compound & space group & case & expt. & theory & remark & result \\
\hline
wurtsalt ZnZrN2 & - & - & - & HSE06 & - & calculated direct band gap 3.957 eV \\
CsCl-type YZn & - & - & - & PET-OMAD-S (machine-learned potential) & without LO-TO splitting & ω_max(Γ) 148 cm⁻¹ \\
orthorhombic Al3 Ga1 P3 Sb1 & Amm2, no. 38 & - & - & HISS & - & cell volume per atom 22.2 Å3/atom \\
cubic Cs2 H6 Si1 & Fm-3m, no. 225 & - & - & PBEsol & - & hole effective mass (harmonic mean over directions) 1.806 m_e; G_VRH 9.45 GPa; VRH-averaged elastic modulus E 24.25 GPa; elastic stiffness c11 30.35 GPa; elastic stiffness c12 12.81 GPa \\
tetragonal Au1 Ba2 Ir1 N1 & P4/mmm, no. 123 & - & - & SevenNet-0 (machine-learned potential) & - & E_f -0.63 eV atom⁻¹ \\
CaLaIr & P3m1 & - & - & HSE06 & - & cell volume per atom 33.4 Å3/atom \\
RbScGeBr6 & P312 & - & - & r²SCAN & doubtful: two programs disagree under PBEsol & hole effective mass (harmonic mean over directions) 6.218 m_e \\
HfNbC & R3m & on the lattice of TiNbC & - & LDA & - & density of states within about 0.2 eV of the Fermi energy 0.616 states/eV per atom; average Fermi velocity 4.065 10⁵ m/s \\
tetragonal Bi1 Cu1 O1 Se1 & P4/nmm, no. 129 & - & - & r²SCAN & without LO-TO splitting & ω_max(Γ) 419 cm⁻¹ \\
orthorhombic Mo1 Sn1 Ti2 & Cmcm, no. 63 & - & - & r²SCAN & - & cell volume per atom 17.1 Å3/atom \\
Cu2ZnGeSe4 & I-4 & - & band gap 1.38 eV (powder, diffuse reflectance) & B1WC & - & calculated VBM–CBM gap 1.10 eV \\
orthorhombic Ru1 Si1 Y2 & Amm2, no. 38 & - & - & HSE06 & - & calculated VBM–CBM gap 0.00 eV \\
orthorhombic Al2 Ga1 Ir2 Pd1 Ti3 & Amm2, no. 38 & - & - & SevenNet-l3i5 (machine-learned potential) & - & G_VRH 38.92 GPa; VRH-averaged elastic modulus E 107.7 GPa; ν_H 0.384; polycrystalline longitudinal sound velocity 4.758 km/s; transverse acoustic velocity v_T in polycrystalline form 2.065 km/s; Debye temperature from elastic wave velocities 279.6 K \\
orthorhombic F1 I3 & Cmc21, no. 36 & - & - & HSE06+D3 & without LO-TO splitting & ω_max(Γ) 460 cm⁻¹ \\
rhombohedral Cr1 Pb3 Se1 Te3 & R3m, no. 160 & - & - & PBEsol & - & net magnetic moment μ 0.50 μB per atom \\
tetragonal Ir1 Ru1 Sr4 & P4/mmm, no. 123 & - & - & LDA & - & density of states within about 0.4 eV of the Fermi energy 0.838 states/eV per atom \\
MgTiZnPt & F-43m & - & - & PBEsol & - & K_0 134 GPa \\
CsHgInCl6 & P312 & - & - & PBEsol & - & E_f -1.24 eV atom⁻¹ \\
orthorhombic Al1 Cs1 S1 Se1 & Ama2, no. 40 & - & - & r2SCAN+D4 & doubtful & hole effective mass (harmonic mean over directions) 2.951 m_e \\
rhombohedral Hg1 S2 Zr1 & R-3m, no. 166 & - & - & PBEsol & - & G_VRH 16.33 GPa; VRH-averaged elastic modulus E 40.10 GPa; elastic stiffness c11 94.96 GPa; elastic stiffness c12 17.75 GPa; elastic stiffness c13 2.24 GPa; elastic stiffness c33 28.47 GPa \\
tetragonal F6 Lu1 Na1 Rb2 & I4/m, no. 87 & - & - & DD-RSH-CAM & - & calculated direct band gap 13.27 eV \\
orthorhombic Cd2 Te3 Zn1 & Cmc21, no. 36 & - & - & PET-OMat-S (machine-learned potential) & - & cell volume per atom 34.0 Å3/atom \\
RhRu & Pm-3m & on the lattice of RhAl & - & r2SCAN+SOC & - & density of states within about 0.2 eV of the Fermi energy 1.854 states/eV per atom \\
tetragonal Ag2 Pd1 Zr1 & I4/mmm, no. 139 & - & - & HSE06 & - & E_f -0.29 eV atom⁻¹ \\